| crystal | symmetry | case | experiment | method | volume [Å³/atom] |
|---|---|---|---|---|---|
| NaCuHgSnSe4 | I-4 | - | - | PET-MAD-S 1.6 (machine-learned potential) | 27.5 |
| In2Se | P-3m1 | -0.5% biaxial strain in the (11-20) plane | - | TM | 25.5 |
| Pt | I4/mmm | - | Pt (Fm-3m): volume = 15.08 Å³/atom (diffraction) | GFN1-xTB (tight binding) | 17.4 |
| Ag3SbS2TeSe | P1 | - | - | PET-OMAD-S (machine-learned potential) | 25.7 |
| AlB2-type MoB2 | - | - | volume = 8.27 Å³/atom (diffraction) | r2SCAN+D3(BJ)-ATM+SOC | 8.7 |
| Al2NP | Pmn2_1 | +1.5% biaxial strain in the (001) plane | - | PET-OMAD-S (machine-learned potential) | 14.9 |
| La2RhCuC | P4/mmm | - | - | HSE12+SOC | 21.7 |
| SrAgGa3 | I4mm | - | - | r²SCAN | 21.3 |
| Na2SnO3 | C2/c | - | - | SevenNet-l3i5 (machine-learned potential) | 15.2 |
| Y2Si2O7 | Fd-3m | - | Y2Si2O7 (C2/m): volume = 12.91 Å³/atom (100 K, diffraction) | MACE-MPA-0 (machine-learned potential) | 10.4 |
| Cs2SrPb2Se4 | C2/m | -1% biaxial strain in the (001) plane | - | PBEsol | 34.9 |
| K2Na2SSe | P4mm | - | - | PET-OMat-S (machine-learned potential) | 28.2 |